Benchmark for GdPt (Pnma)

Volume
- measured: 22.25 Å³/atom (diffraction)
- calculated, DFT (PBE): 22.97 Å³/atom
- calculated, r2SCAN meta-GGA: 22.61 Å³/atom
- calculated, BEEF-vdW: 23.52 Å³/atom
- calculated, DFT-LDA: 21.23 Å³/atom
- calculated, PET-OMat (a learned potential that was trained on PBE), at its own relaxed structure and not DFT's: 23.07 Å³/atom
- calculated, BLYP: 24.22 Å³/atom
- calculated, B3LYP: 23.7 Å³/atom
- calculated, HSE06 hybrid DFT: 22.75 Å³/atom
- calculated, optB88-vdW: 22.8 Å³/atom
- calculated, r²SCAN+D3: 22.19 Å³/atom
- calculated, PET-OMATPES (a learned potential that was trained on r²SCAN), at its own relaxed structure and not DFT's: 22.55 Å³/atom
- calculated, r²SCAN+D4: 22.38 Å³/atom
- calculated, PBE0: 22.77 Å³/atom
- calculated, DFT (PBEsol): 21.85 Å³/atom

Net moment
- measured: 3.35 μB (saturation moment per atom, polycrystal, 4.2 K, spontaneous magnetization)
- calculated, rVV10: 3.57 μB/atom
- calculated, r2SCAN meta-GGA: 3.645 μB/atom
- calculated, B3LYP: 3.545 μB/atom
- calculated, r²SCAN+D3: 3.645 μB/atom
- calculated, rev-vdW-DF2: 3.565 μB/atom
- calculated, DFT (PBE): 0 μB/atom
- calculated, HSEsol: 3.575 μB/atom
- calculated, PBE0: 3.58 μB/atom
- calculated, r²SCAN+D4: 3.645 μB/atom
- calculated, optB88-vdW: 3.56 μB/atom
- calculated, r²SCAN+rVV10: 3.645 μB/atom
- calculated, HSE06 hybrid DFT: 3.58 μB/atom
- calculated, BEEF-vdW: 3.57 μB/atom
- calculated, DFT (PBEsol): 3.57 μB/atom

Formation energy
- measured: -218.6 kJ/mol, or -1.133 eV/atom (formation enthalpy, powder, direct synthesis calorimetry)
- calculated, DFT (PBE): -1.217 eV/atom
- calculated, DFT (PBEsol): -1.188 eV/atom
- calculated, vdW-DF-cx: -1.213 eV/atom
- calculated, LAK: -1.273 eV/atom
- calculated, HSE06 hybrid DFT: -1.273 eV/atom
- calculated, BLYP: -1.415 eV/atom
- calculated, MACE-MPA-0 (a learned potential that was trained on PBE), at its own relaxed structure and not DFT's: -1.238 eV/atom
- calculated, DFT-LDA: -1.206 eV/atom
- calculated, r²SCAN+rVV10: -1.257 eV/atom
- calculated, r2SCAN meta-GGA: -1.279 eV/atom
- calculated, revPBE+D3: -1.155 eV/atom
- calculated, HSE06, corrected for spin-orbit coupling: -1.24 eV/atom
- calculated, AM05: -1.151 eV/atom
- calculated, optB88-vdW: -1.315 eV/atom